Crystal & Space group & System & experiment & Theory & Remark & Result \\
\hline
In$_{2}$PAs & #115 & -0.5% (001) biaxial strain & - & DFT (PBEsol) & - & strain normal to the (001) plane 0.558 % \\
AuCuSnBi & P3m1 & - & - & LAK & - & computed band gap 0.00 eV \\
w-BN & P63mc & -1.5% uniaxial strain along [11-20] & unstrained BN (F-43m): volume = 5.91 Å³/atom (diffraction) & DFT (PBEsol) & - & volume 5.8 Å³/atom \\
SiO2 & Ima2 & +1.5% uniaxial strain along [100] & - & DFT (PBEsol) & doubtful & lattice constant a 9.977 Å; lattice constant b 8.538 Å; mean transverse strain -0.694 % \\
BiVC$_{2}$ & #160 & - & - & DFT-LDA & without LO-TO splitting & highest zone-center phonon 732 cm-1 \\
Pb$_{4}$GeSn$_{3}$ & #3 & - & - & LAK & - & density of states within about 0.2 eV of the Fermi level 0.141 states/eV per atom \\
Zn$_{2}$NF & #115 & under an applied pressure of 5 GPa & - & DFT-LDA & - & density of states within about 0.2 eV of the Fermi level 0.107 states/eV per atom \\
MgCdZn$_{2}$O$_{4}$ & #38 & (001) biaxial strain, ε$_{∥}$ = +2.4%, ε$_{⊥}$ = 0 & - & PBEsol+D3(BJ) & - & hole mass (harmonic mean over directions) 0.448 m_e \\